Calculated properties

At the DFT (PBE) level, FeNi$_2$O$_3$ (P$\bar{3}$m1, no. 164) (remark: not the ground state) shows a magnetic moment of 1.29 μ_B/atom.
According to non-SCC DFTB (tight binding), high quartz (SiO$_2$) ((10$\bar{1}$0) in-plane biaxial strain of +1%) has an average volume per atom of 13.1 A^3/atom. Experimentally, unstrained SiO2 (P6222) has a volume of 13.23 Å³/atom (diffraction).
At the rev-vdW-DF2 level, Cu (Fm-3m) shows a density of electronic states g(E) within roughly 0.2 eV on either side of the Fermi level of 0.296 states/eV per atom and an average v$_F$ of 11.08 10⁵ m/s.
According to revPBE+D3(BJ), Al$_8$Te$_2$Se$_3$S$_3$ (P3m1, no. 156) has a formation energy from the elements of -0.63 eV/atom.
According to RPBE, In$_2$PN (P$\bar{4}$m2, no. 115) has an average volume per atom of 21.4 A^3/atom.
At the DFT (PBEsol) level, Y$_3$Sc$_2$InP$_6$ (P3m1, no. 156) (remark: doubtful: two programs disagree under PBEsol) shows a formation energy from the elements of -1.31 eV/atom.
According to DFT (PBE), Ga$_2$PAs (Cmm2, no. 35) (-3% [100] uniaxial strain) has a calculated smallest direct gap of 1.086 eV. In the lab, GaP0.5As0.5 (alloy, F-43m) shows a smallest direct gap of 2.04 eV (polycrystal, 1e+17 carriers per cm³, 300 K, electroreflectance).
At the r2SCAN meta-GGA level, PbCdSSe (P3m1, no. 156) (+1% [11$\bar{2}$0] uniaxial strain) shows an avg. transverse strain ε$_T$ of -0.336 %.
At the DFT-LDA level, TiSi2O6 (C222) shows a formation energy from the elements of -3.07 eV/atom.
According to DFT (PBE), ScNbO$_4$ (P$\bar{4}$m2, no. 115) (with the lattice vectors of AlNbO$_4$) has a calculated band gap of 1.77 eV. In the lab, ScNbO4 (P2/c) shows an optical gap of 4.8 eV (from a fit with excitons, not a Tauc plot, at room temperature, by diffuse reflectance, on a powder).
According to optB88-vdW, 4H-SiC (P6$_3$mc, no. 186) has an average volume per atom of 10.5 A^3/atom. Measurements on SiC (R3m) find a volume of 10.33 Å³/atom (diffraction).
According to PBE0@PBE, CdZn3Se3Te (Pmm2) has a calculated band gap of 2.32 eV.
According to MACE-MPA-0 (machine-learned potential), ScCrH$_2$ (Pmmm, no. 47) (+1% [001] uniaxial strain) has a strain energy of 0.296 meV atom⁻¹ and a σ$_{uniaxial}$ (tensile > 0) of 0.912 GPa.
At the DFT (PBEsol) level, Mg$_2$CdZnO$_4$ (P4/mmm, no. 123) ((001) in-plane biaxial strain of +1.5%) shows a cell parameter a of 4.466 Å, a length of lattice vector c of 4.345 Å, a ρ of 5.563 g/cm^3, a mean nearest-neighbour distance of 2.173 Å, a shortest bond length from Mg to its first coordination sphere of 2.173 Å and a first-shell Mg bond distance (max.) of 2.233 Å.
According to DFT-LDA, GeSiO$_4$ (Cmmm, no. 65) (+2% [010] uniaxial strain) has a calculated band gap of 2.71 eV.
At the MACE-MPA-0 (machine-learned potential) level, ZnCuTe$_2$ (P4/mmm, no. 123) shows a G$_{Hill}$ of 22.13 GPa, a Hill Young's modulus E$_H$ of 58.49 GPa, an elastic modulus C$_{11}$ of 83.86 GPa, an elastic modulus C$_{12}$ of 48.29 GPa, an elastic modulus C$_{13}$ of 33.10 GPa and an elastic modulus C$_{33}$ of 95.91 GPa.